Computed values

Rh₃Cu in I4/mmm by r2SCAN+rVV10 -> electronic density of states near the Fermi level (within about 0.2 eV) 1.104 states/eV per atom, average Fermi velocity 3.337 10⁵ m/s
ZnAu₂Pd in I4̄m2 by DFT (PBEsol) -> electronic density of states near the Fermi level (within about 0.2 eV) 0.247 states/eV per atom, average Fermi velocity 10.78 10⁵ m/s, Hill shear modulus 28.31 GPa, E_VRH 80.48 GPa, stiffness matrix element C11 184.2 GPa, stiffness matrix element C12 175.1 GPa
RuPt in R3̄m by DFT (PBEsol) -> electronic density of states near the Fermi level (within about 0.2 eV) 1.371 states/eV per atom, average Fermi velocity 4.429 10⁵ m/s, direction-averaged Drude plasma frequency 8.227 eV, Drude ħω_p (ab-plane component) 8.158 eV, c-axis Drude plasma frequency 8.365 eV, direction-averaged resistivity scaling figure of merit (ρ0λ) 4.093 10⁻¹⁶ Ω m²
PtPdH₆ in R3̄, +1.6% biaxial strain in the (10-10) plane, other dimensions held by r2SCAN+SOC -> electronic density of states near the Fermi level (within about 0.2 eV) 0.127 states/eV per atom, elastic strain energy 1.193 meV atom⁻¹, mean in-plane stress (negative in compression) 1.410 GPa
NiPt in R3̄m, +1% biaxial strain in the (11-20) plane by DFT (LDA) -> electronic density of states near the Fermi level (within about 0.2 eV) 1.665 states/eV per atom, average Fermi velocity 3.087 10⁵ m/s, spin polarization ratio near the Fermi energy -61.99 %, largest local magnetic moment (spin contribution) 0.747 μB, elastic strain energy 3.612 meV atom⁻¹, mean in-plane stress (negative in compression) 4.420 GPa [experimental value: unstrained Ni0.5Pt0.5 (alloy, Fm-3m): ordered moment 0.28 μB (for Ni, magnetic diffuse neutron scattering)]
Cu6InSn in P-6m2 by r2SCAN+SOC -> electronic density of states near the Fermi level (within about 0.2 eV) 0.290 states/eV per atom
HfSb₂ in P4/nmm by revTPSS -> electronic density of states near the Fermi level (within about 0.2 eV) 0.373 states/eV per atom
Rh₄ZrHf in F4̄3m by r2SCAN-L -> electronic density of states near the Fermi level (within about 0.2 eV) 1.067 states/eV per atom